Computed values

## C20H10N2 (P-1), at 3 GPa
rVV10 results
remark: doubtful
directional harmonic mean hole mass ⟨1/m_h*⟩⁻¹: 2.439 mₑ

## AlFeMnV (F-43m)
MS-PBEl results
remark: doubtful
magnetic moment per atom: 0.25 μB per atom
experiment: saturation moment per atom = 0.21 μB (quaternary Heusler with Fe/Mn disorder, 3 K, isothermal magnetization)

## C14H12N2S4 (P-1)
rVV10 results
formation energy from the elements: -0.05 eV atom⁻¹

## SnNiLaSi (Cmcm), under +3.6% shear between [100] and [010]
GGA-PBEsol results
density of states N(E) averaged over approximately E_F ± 0.2 eV: 0.407 states/eV per atom
energy difference ΔE with respect to the unstrained lattice: 2.617 meV/atom
σ_shear: 1.254 GPa